DFT results

crystal	space group	case	expt.	method	remark	result
LiCuZnS2	P3m1	-	-	r²SCANh	-	computed band gap 1.7 eV
Pr2PdTiO6	P21/c	-	-	r²SCAN	4f moments left out	maximum magnetic moment on an individual atom 1.21 μ_B; spontaneous magnetization 0.00 T; energy by which FM order is favored over the best competing order -37 meV per magnetic atom
NiTa5S4	Aem2	-	-	r²SCAN	-	maximum magnetic moment on an individual atom 0.89 μ_B; spontaneous magnetization 0.00 T; absolute value of the spin polarization at EF 0.0 %; energy by which FM order is favored over the best competing order -13 meV per magnetic atom
Ba3SrB8O16	P2/c	-	-	r²SCAN+rVV10	-	D_calc 3.74 g/cc; formation energy ΔEcp relative to the most competing phases 25 meV atom⁻¹; cohesive energy 6.66 eV/atom
La2CuRhO6	R-3	transition: Curie	-	PBE+U linear response, Monte Carlo	-	Curie temperature from linear-response exchange parameters 291 K
B1 yttrium arsenide	-	-	density 5.59 g/cm³ (298 K), cohesive energy 1043 kJ/mol (heats of formation)	GGA-PBE	-	D_calc 5.51 g/cc; formation energy ΔEcp relative to the most competing phases -374 meV atom⁻¹; cohesive energy 5.15 eV/atom; density of states at the Fermi energy 0.11 per eV per atom
Lu3CN	P3m1	-	-	HSE	-	cell volume per atom 18 Å^3/atom
Rb2NaLiTe2	P-4m2	-	-	r²SCAN+rVV10	-	cell volume per atom 34 Å^3/atom
Pd3AuCd4	P4/mmm	-	-	r²SCAN	-	bulk modulus B0 121 GPa
MgCrSiO4	Imma	element: Si	-	PBEsol, harmonic	-	minimum PBEsol ω_opt at Γ (< 0 if imaginary) 145 cm^-1; PBEsol wavenumber of the highest mode at q = 0 with no LO-TO correction 878 cm^-1; PBEsol frequency of the softest cell-doubling mode (negative values denote imaginary modes) 83 cm^-1; most negative imaginary-mode wavenumber calculated with the PBEsol functional (0 if none) 0 cm^-1; maximum lattice vibrational frequency at the PBEsol level 950 cm^-1; PBEsol mean phonon frequency ⟨ω⟩ 426 cm^-1
LiNbO3 (lithium niobate)	C2/m	-	LiNbO3 (rhombohedral, R3c): formation enthalpy -1342 kJ/mol, or -2.782 eV/atom (powder, 298 K, oxide melt solution calorimetry with thermochemical cycle)	r²SCAN	-	heat of formation -2.7 eV/atom
KMnMoF6	F-43m	-	-	r²SCAN	-	cell volume per atom 16 Å^3/atom
CsLaIrO6	F-43m	-	-	GGA-PBE	-	D_calc 5.83 g/cc; formation energy ΔEcp relative to the most competing phases 93 meV atom⁻¹; cohesive energy 4.90 eV/atom; density of states at the Fermi energy 0.61 per eV per atom
Li5V2Mo3O10	P-1	-	-	r²SCAN+U+rVV10	-	cell volume per atom 10 Å^3/atom
NaIrS2	R-3m	-	-	r²SCAN+rVV10	-	cell volume per atom 17 Å^3/atom
Mg4ReN5	I4	-	-	GGA-PBEsol	-	computed Eg (direct) 1.35 eV